Simulation summary

r2SCAN gives MgLa2 in I4/mmm, No. 139 (at 6 GPa) an a-axis lattice constant of 3.836 Å, a unit cell dimension c of 11.46 Å, a D_calc of 5.948 g/cm³, an average nearest-neighbour interatomic distance of 3.269 Å, a shortest Mg–neighbor distance in the first coordination shell of 3.269 Å and a longest Mg bond length in the first coordination shell of 3.269 Å.

r2SCAN predicts that δ-TaNi3 (-1.5% biaxial strain in the (001) plane) has an a-axis lattice constant of 4.148 Å, a length of lattice vector b of 4.988 Å, a unit cell dimension c of 4.572 Å, a D_calc of 12.53 g/cm³, an average nearest-neighbour interatomic distance of 2.489 Å and a shortest Ta–neighbor distance in the first coordination shell of 2.499 Å. In the lab, TaNi3 (Pmmn) shows a = 4.25, b = 5.114, c = 4.542 Å (diffraction, on the paper's own axes).

PBEsol predicts that Co9Cu5 in Amm2 has an a-axis lattice constant of 4.018 Å, a length of lattice vector b of 17.20 Å, a unit cell dimension c of 4.336 Å, a D_calc of 9.401 g/cm³, an average nearest-neighbour interatomic distance of 2.437 Å and a shortest Cu–neighbor distance in the first coordination shell of 2.443 Å.

HSE06+D3 gives p-chloranil (C6Cl4O2) (-0.75% biaxial strain in the (001) plane) an a-axis lattice constant of 8.630 Å, a length of lattice vector b of 5.794 Å, a unit cell dimension c of 8.767 Å, a D_calc of 1.934 g/cm³, an average nearest-neighbour interatomic distance of 1.413 Å and a shortest O–neighbor distance in the first coordination shell of 1.212 Å. As measured, C6Cl4O2 (P21/c) has a = 8.575, b = 5.69, c = 8.7 Å (single crystal, 100 K, single-crystal X-ray diffraction, on the paper's own axes).

r2SCAN predicts that Mg4Sc6HfZr in I4/mmm, No. 139 (-2% biaxial strain in the (001) plane) has an a-axis lattice constant of 4.520 Å, a unit cell dimension c of 27.32 Å, a D_calc of 3.789 g/cm³, an average nearest-neighbour interatomic distance of 3.182 Å, a shortest Mg–neighbor distance in the first coordination shell of 3.192 Å and a longest Mg bond length in the first coordination shell of 3.261 Å.

r2SCAN gives A15 V3Co an a-axis lattice constant of 4.615 Å, a D_calc of 7.153 g/cm³, an average nearest-neighbour interatomic distance of 2.376 Å, a shortest V–neighbor distance in the first coordination shell of 2.308 Å and a longest V bond length in the first coordination shell of 2.826 Å. Experiment gives it a = 4.675 Å (cubic).

PBEsol gives CoNi2 in P-3m1 an a-axis lattice constant of 2.447 Å, a unit cell dimension c of 6.008 Å, a D_calc of 9.400 g/cm³ and an average nearest-neighbour interatomic distance of 2.440 Å.

HSE06+D3 predicts that HfZrTiSe6 in Cm, No. 8 (+2% uniaxial strain along [100]) has an a-axis lattice constant of 19.51 Å, a length of lattice vector b of 3.680 Å, a unit cell dimension c of 6.226 Å, a D_calc of 5.880 g/cm³, an average nearest-neighbour interatomic distance of 2.612 Å and a shortest Zr–neighbor distance in the first coordination shell of 2.668 Å.

PBEsol predicts that Co2Pd2Cu in I4mm, No. 107 has an a-axis lattice constant of 2.640 Å, a unit cell dimension c of 17.71 Å, a D_calc of 10.60 g/cm³ and an average nearest-neighbour interatomic distance of 2.497 Å.

HSE06 predicts that Ba5Sb2OSe in P4/mmm has an a-axis lattice constant of 5.167 Å, a unit cell dimension c of 12.50 Å, a D_calc of 5.100 g/cm³ and an average nearest-neighbour interatomic distance of 3.121 Å.

PBEsol gives WAu in Pm-3m, No. 221 an a-axis lattice constant of 3.198 Å, a D_calc of 19.33 g/cm³ and an average nearest-neighbour interatomic distance of 2.770 Å.

r2SCAN+D3(BJ) gives Sc2Sb2Se3Te3 in Pm, No. 6 (at 1 GPa) an a-axis lattice constant of 6.964 Å, a length of lattice vector b of 4.019 Å, a unit cell dimension c of 10.10 Å, a D_calc of 5.775 g/cm³, an average nearest-neighbour interatomic distance of 2.740 Å and a shortest Te–neighbor distance in the first coordination shell of 2.704 Å.